Simulation summary

## Sr₆PbSnO₂ (space group P4/mmm)
MACE-MPA-0+D3(BJ) (machine-learned potential) results
polycrystalline shear modulus in the Voigt-Reuss-Hill approximation: 38.61 GPa
VRH Young's modulus: 91.61 GPa
single-crystal elastic constant C11: 93.02 GPa
single-crystal elastic constant C12: 26.43 GPa
single-crystal elastic constant C13: 26.56 GPa
single-crystal elastic constant C33: 93.04 GPa

## Rb₄NiBi₂ (space group C222₁)
GGA-PBE results
magnetic moment per atom: 0.0 Bohr magnetons per atom

## wurtzite indium monoantimonide, biaxial ε∥ = -0.8%, (0001) plane
GGA-PBE results
remark: without LO-TO splitting
highest-frequency Γ mode without LO–TO splitting: 169 cm^-1
experiment: unstrained InSb (zinc blende, F-43m): highest zone-centre phonon 180 cm⁻¹ (Raman spectroscopy)

## In6GaSb7 (space group R3m)
SevenNet-0 (machine-learned potential) results
single-crystal elastic constant C44: 11.72 GPa
polycrystalline Poisson's ratio ν (Hill average): 0.348
Vickers hardness (empirical model): 1.907 GPa
speed of sound (longitudinal, polycrystalline): 3.177 km/s
S-wave velocity of the polycrystalline material: 1.534 km/s
elastic-constant Debye temperature TD: 156.1 K